Calculated properties

Q: What does r2SCAN give for substitutional Bi on the Nb site (Bi_Nb) in NbB2 (space group No. 164) (1 out of 18)?
A: The lattice constant a is 3.104 Å, the lattice constant c is 3.400 Å, the mean distance from the doped site to its 12 nearest neighbours is 2.550 Å and the change in volume per atom is 2.450 %.

Measurements on LaH3 (Fm-3m) find a density of 5.14 g/cm³ (powder).
Q: What does HSE06 give for LaH3 (space group No. 194)?
A: The lattice constant a is 3.976 Å, the lattice constant c is 7.145 Å, the density is 4.818 g/cm³, the mean distance to the nearest neighbour is 2.253 Å and the mean distance from H to its 9 nearest neighbours is 2.498 Å.

Q: What does r2SCAN give for CoAg2Cu3 (space group No. 164)?
A: The lattice constant a is 2.676 Å, the lattice constant c is 13.06 Å, the density is 9.539 g/cm³, the mean distance to the nearest neighbour is 2.602 Å and the shortest distance between two atoms is 2.528 Å.

Task: estimate the r2SCAN result for substitutional Pt on the Hf site (Pt_Hf) in HfGeO4 (space group No. 88) (1 out of 4).
Answer: lattice constant a 4.835 Å, lattice constant c 10.70 Å, mean distance from the doped site to its 8 nearest neighbours 2.257 Å and change in volume per atom 0.820 %

Q: What does r2SCAN give for Li2Sb (space group No. 159)?
A: The lattice constant a is 7.934 Å and the lattice constant c is 6.551 Å.

Experimentally, CdPo (F-43m) has a = 6.665 Å.
Q: What does r2SCAN give for CdPo (space group No. 216)?
A: The lattice constant a is 6.752 Å.

Task: estimate the r2SCAN result for W4MoSi10 (space group No. 71).
Answer: lattice constant a 3.211 Å, lattice constant b 7.807 Å and lattice constant c 16.07 Å

Q: What does r2SCAN give for substitutional Si on the Zn site (Si_Zn) in chalcopyrite ZnGeP2 (1 out of 8)?
A: The lattice constant a is 5.479 Å, the lattice constant c is 10.61 Å, the mean distance from the doped site to its 4 nearest neighbours is 2.260 Å and the change in volume per atom is -0.014 %.

Q: What does r2SCAN+D3(BJ) give for HfZrTaS6 (space group No. 149)?
A: The lattice constant a is 6.134 Å, the lattice constant c is 5.874 Å, the density is 5.579 g/cm³, the mean distance to the nearest neighbour is 2.488 Å and the mean spacing of the layers is 5.874 Å.

Task: estimate the r2SCAN result for substitutional In on the Ge site (In_Ge) in spinel Mg2GeO4 (1 out of 8).
Answer: lattice constant a 8.308 Å, mean distance from the doped site to its 4 nearest neighbours 2.035 Å and change in volume per atom 2.208 %

Task: estimate the PBEsol result for Li substituting for Mn in MnN (space group I4/mmm) (1 in 16).
Answer: lattice constant a 2.888 Å, lattice constant c 4.028 Å, mean distance from the doped site to its 6 nearest neighbours 2.089 Å and change in volume per atom -1.300 %

Q: What does r2SCAN give for substitutional Sn on the Ga site (Sn_Ga) in GaVO4 (space group No. 63) (1 out of 6)?
A: The lattice constant a is 5.636 Å, the lattice constant b is 8.212 Å, the lattice constant c is 6.106 Å, the mean distance from the doped site to its 6 nearest neighbours is 2.094 Å and the change in volume per atom is 2.802 %.

Q: What does PBEsol give for Rh3Ni (space group Pmmm)?
A: The lattice constant a is 2.653 Å, the lattice constant b is 3.682 Å, the lattice constant c is 5.244 Å, the density is 11.91 g/cm³, the mean distance to the nearest neighbour is 2.587 Å and the shortest distance between two atoms is 2.560 Å.

Experiment gives ZrS (P4/nmm) a = 3.55, c = 6.31 Å (tetragonal).
Q: What does r2SCAN give for ZrS (space group No. 129)?
A: The lattice constant a is 3.600 Å and the lattice constant c is 5.554 Å.

Q: What does PBEsol give for Co5CuGa4 (space group No. 123)?
A: The lattice constant a is 2.841 Å, the lattice constant c is 14.01 Å, the density is 9.353 g/cm³, the mean distance to the nearest neighbour is 2.432 Å and the shortest distance between two atoms is 2.410 Å.

Task: estimate the r2SCAN result for substitutional Sn on the In site (Sn_In) in Sr2AuIn6 (space group No. 164) (1 out of 36) (remark: doubtful: the k-mesh, or the interpolation on it, may be too coarse).
Answer: lattice constant a 6.683 Å, lattice constant c 6.304 Å, mean distance from the doped site to its 10 nearest neighbours 3.298 Å and change in volume per atom 0.174 %

Q: What does r2SCAN give for Ba6Pt2Au (space group No. 162)?
A: The lattice constant a is 8.025 Å, the lattice constant c is 7.676 Å, the density is 5.473 g/cm³, the mean distance to the nearest neighbour is 3.146 Å and the shortest distance between two atoms is 3.131 Å.

Q: What does r2SCAN give for V substituting for Al in B2 NiAl (space group Pm-3m) (1 in 16)?
A: The lattice constant a is 2.867 Å, the mean distance from the doped site to its 8 nearest neighbours is 2.462 Å and the change in volume per atom is 0.397 %.

Q: What does r2SCAN give for substitutional Sb on the Te site (Sb_Te) in Hg2STe (space group No. 115) (1 out of 8)?
A: The lattice constant a is 4.430 Å, the lattice constant c is 6.238 Å, the mean distance from the doped site to its 4 nearest neighbours is 2.709 Å and the change in volume per atom is -0.265 %.

Task: estimate the r2SCAN result for substitutional Fe on the In site (Fe_In) in pyrochlore-type In2Si2O7 (1 out of 8).
Answer: lattice constant a 9.397 Å, mean distance from the doped site to its 2 nearest neighbours 1.913 Å and change in volume per atom -1.091 %

Task: estimate the r2SCAN+D3(BJ) result for substitutional Sb on the Sn site (Sb_Sn) (site 2 of 2) in ZrTaSn2S8 (space group No. 10) (1 out of 4).
Answer: lattice constant a 6.234 Å, lattice constant b 3.584 Å, lattice constant c 11.81 Å, mean distance from the doped site to its 6 nearest neighbours 2.605 Å and change in volume per atom 0.624 %

Task: estimate the r2SCAN result for Y3Ni2Zn (space group No. 123).
Answer: lattice constant a 3.432 Å and lattice constant c 10.30 Å

Task: estimate the r2SCAN result for substitutional Zr on the Ag site (Zr_Ag) in chalcopyrite AgAlSe2 (1 out of 10).
Answer: lattice constant a 6.028 Å, lattice constant c 10.99 Å, mean distance from the doped site to its 4 nearest neighbours 2.706 Å and change in volume per atom 1.444 %

Q: What does r2SCAN give for Ni2C (space group No. 140)?
A: The lattice constant a is 4.701 Å, the lattice constant c is 4.698 Å, the density is 8.277 g/cm³, the mean distance to the nearest neighbour is 2.069 Å and the mean distance from C to its 10 nearest neighbours is 2.125 Å.